Calculated properties

We ran r2SCAN meta-GGA on orthorhombic sodium hydrogen fluoride in Pnnm, orthorhombic and found that its calculated smallest direct band-gap energy E$_g$,dir is 8.14 eV.
When Nb6Cu4Ga3 in P212121 is calculated with PBEsol, from the Fermi surface, the mean intraband plasma frequency is 1.20 eV.
We ran full matrix elements in PBEsol, on HSE06's bands on BeTe in P63mc and found that its hole mobility calculated with full matrix elements is 620 cm²/Vs.
When trigonal CeLi$_2$N$_2$ in P$\bar{3}$m1, trigonal is calculated with HSE06 hybrid DFT, the calculated bandgap is 2.71 eV.
When cubic rubidium hydride in Pm$\bar{3}$m, cubic is calculated with r2SCAN+rVV10, the DOS effective mass of electrons m$_{de}$ is 0.88 m0, the effective electron mass m$_n$* in the direction of lowest mass is 0.41 m0, the heaviest principal electron mass is 0.41 m0, the energy of the next band above the CBM at the same k-point, relative to the CBM is 2.93 eV, the DOS effective mass m$_d$* for holes is 0.53 m0 and the minimum eigenvalue of the hole effective-mass tensor is 0.55 m0.
When orthorhombic TaRb$_3$O$_4$ in Pmn2$_1$, orthorhombic is calculated with r2SCAN+rVV10, the net spin moment is 0.00 Bohr magnetons per atom.
When trigonal Pb$_3$AsSe$_2$ in P$\bar{3}$m1, trigonal is calculated with r2SCAN meta-GGA, the E$_{form}$ is -0.40 eV/atom.
When orthorhombic GaCuNa$_2$P$_2$ in Pmmn, orthorhombic is calculated with HSE06 hybrid DFT, the calculated bandgap is 0.83 eV.
We ran r2SCAN+rVV10 on trigonal Pb$_2$BO$_3$F in P321, trigonal and found that its average volume per atom is 15.1 Å³ per atom. As measured, Pb2BO3F (P63/m) has a volume of 15.75 Å³/atom (296 K, diffraction).
When trigonal Sn$_2$Ag$_2$Ca$_2$Te$_5$ in P$\bar{3}$m1, trigonal (gap: HSE06, wavelength: 589, thickness: 500) is calculated with r2SCAN+rVV10 with independent particles and HSE06's gap, at long wavelengths, the static refractive index in the independent-particle approximation is 3.61 and the Δn(ω→0) in the IPA is 0.127.
We ran r2SCAN+rVV10 on LiClF2 in C2/m and found that its net spin moment is 0.00 Bohr magnetons per atom.
When monoclinic AlSeCl in P2$_1$/c, monoclinic is calculated with r2SCAN+rVV10, the net spin moment is 0.00 Bohr magnetons per atom.
We ran r2SCAN+rVV10 on rhombohedral BaHSI in R3m, rhombohedral and found that its max. k_t² is 3.1 %, its maximum longitudinal piezoelectric coefficient d$_{33}$ is 11.8 pC/N, its maximum longitudinal piezoelectric stress coefficient is 0.20 C m⁻², its maximum piezoelectric voltage constant g$_{33}$ is 198.9 mV m/N, its d$_h$ is 11.0 pC/N and its largest shear piezoelectric strain constant is 19.6 pC/N.
We ran linear response in PBEsol on rhombohedral CdRh$_3$Ba$_2$ in R$\bar{3}$m, rhombohedral and found that its electron-phonon mass enhancement parameter λ is 0.50.
When tetragonal ZnLa$_2$BaO$_5$ in I4/mcm, tetragonal is calculated with r2SCAN meta-GGA, the static k value is 31.0. Experiment gives it a static permittivity of 20.3 (polycrystal, microwave dielectric measurement).
When rhombohedral Tl$_3$SbS$_3$ in R3m, rhombohedral is calculated with DFT (PBE), the net spin moment is 0.00 Bohr magnetons per atom.